First-principles data

According to PET-OMat-S (machine-learned potential), Ni3Ga2Se2 (space group R-3m) has a modulus of rigidity (Hill average) of 38.29 GPa, a Young's modulus E in the Hill approximation of 98.84 GPa, a C11 of 132.6 GPa, a C12 of 59.14 GPa, a C13 of 52.48 GPa and a C33 of 117.1 GPa. At the GGA-PBEsol level, MgTlSbBr6 (space group P312) (at 1 GPa) shows a directional harmonic mean hole mass ⟨1/mh*⟩⁻¹ of 1.685 m_0. At the TPSS level, CoPd5 (space group Cmmm) (remark: doubtful: the cells may be in different spin or electronic states, so their differences needn't come from the stated change) shows a magnetic moment per atom of 0.6 μB per atom. At the GGA-PBEsol level, InGa3B3As7 (space group R3m) shows a mass density of 5.416 g cm⁻³, an average nearest-neighbor distance of 2.231 angstrom, a unit-cell edge length a of 3.763 angstrom, a c-axis length of 66.05 angstrom and an average nearest-neighbor distance at the 4-coordinate B site of 2.210 angstrom. At the GGA-PBEsol level, CoCuBi3 intermetallic (space group P63mc) (on the lattice of CoCuSn3) shows an electronic density of states near the Fermi level (within about 0.2 eV) of 0.575 states/eV per atom. At the r²SCAN level, HfZr5N5 (space group C2/m) shows a unit-cell edge length a of 10.25 angstrom, a b-axis lattice constant of 4.586 angstrom, a c-axis length of 6.454 angstrom, a mass density of 8.137 g cm⁻³, an average nearest-neighbor distance of 2.246 angstrom and a β (conventional cell) of 108.6 °. According to LDA, the scandium indium sulfide ScInS2 (space group P63/mmc) (-1% biaxial strain in the (10-10) plane) has a directional harmonic mean hole mass ⟨1/mh*⟩⁻¹ of 0.274 m_0. According to HSE, AlZr2C MAX phase has a formation energy of -0.8 eV per atom. According to HSE, the cesium potassium molybdenum chloride Cs2KMoCl6 (space group Fm-3m) has a mass density of 3.130 g cm⁻³, an average nearest-neighbor distance of 2.790 angstrom, a unit-cell edge length a of 10.92 angstrom and a mean first-shell distance at the Cl site of 2.449 angstrom. According to r²SCAN, alpha-TeO2 (space group P41212) (remark: doubtful: two programs disagree under PBEsol) has a directional harmonic mean hole mass ⟨1/mh*⟩⁻¹ of 2.353 m_0. According to GGA-PBEsol, InAl2P2Bi (space group Imm2) has a calculated E_gap of 0.0 eV. At the MACE-MPA-0 (machine-learned potential) level, Sn3Pd2RhY2La (space group Amm2) (remark: without LO-TO splitting) shows a maximum zone-center phonon frequency (no LO-TO splitting) of 182 cm-1. Experimentally, C8H4N2S2 (P21/c) at ambient pressure has a volume of 11.69 Å³/atom (153 K, diffraction). At the rVV10 level, C8H4N2S2 (space group P21/c) (at 1.5 GPa) shows an atomic volume of 11 Å3/atom. At the HSE level, TiInCu2NaSe4 (space group P-42m) shows a calculated lowest direct band-gap energy E_dir of 2.127 eV. At the PET-OMat-S (machine-learned potential) level, ordered Zr0.5Ti1.5Pt2InSb (space group C2) shows a K0 of 134 GPa. At the GGA-PBEsol level, the gadolinium tin carbide Gd3SnC (space group Pm-3m) shows a formation energy of -0.7 eV per atom. At the MACE-MPA-0 (machine-learned potential) level, Nb3Mn2Pd intermetallic (space group P4/mmm) shows a C44 of 41.07 GPa, a Poisson's ratio (Hill) of 0.385, a longitudinal sound speed in the polycrystalline material of 5.532 km/s, a shear sound speed (polycrystalline) of 2.389 km/s and a Debye characteristic temperature from elastic data of 323.3 K. According to LDA, Cu9ZnGa2 (space group P4/mmm) has an optical reflectance for 589 nm light of 68.02 %, a 589 nm refractive index of 1.291, an imaginary part of the refractive index at 589 nm of 3.301, a 193 nm refractive index of 1.203 and an imaginary part of the refractive index at 193 nm of 1.849. According to r2SCAN+SOC, Ir2Sn intermetallic (space group Pnma) has a formation energy of 0.1 eV per atom. At the PBEsol+DMFT level, Mo3GeSi5 (space group I4mm) (+1% biaxial strain in the (110) plane) shows a largest local d moment surviving at long times in the paramagnet of 0.065 Bohr magnetons, a maximum short-time (τ = 0) d-shell moment of 1.687 Bohr magnetons and an effective mass enhancement of 1.058. According to GGA-PBEsol, Mg4S2SeTe (space group P4/mmm) has a CBM effective mass of 0.29 m_0. At the GGA-PBEsol level, Cu2SnTe3 (space group Imm2) (+0.5% biaxial strain in the (010) plane) shows an electronic density of states near the Fermi level (within about 0.2 eV) of 0.154 states/eV per atom, a strain energy of 0.423 meV per atom and a mean in-plane normal stress in the tension-positive convention of 0.470 GPa. According to HSE, AlGaN2 (space group P3m1) has a CBM effective mass of 0.26 m_0. According to PET-OMat-S (machine-learned potential), CrAs2 (space group P63/mmc) has a modulus of rigidity (Hill average) of 30.76 GPa, a Young's modulus E in the Hill approximation of 82.86 GPa, a C11 of 96.11 GPa, a C12 of 64.89 GPa, a C13 of 74.93 GPa and a C33 of 278.5 GPa.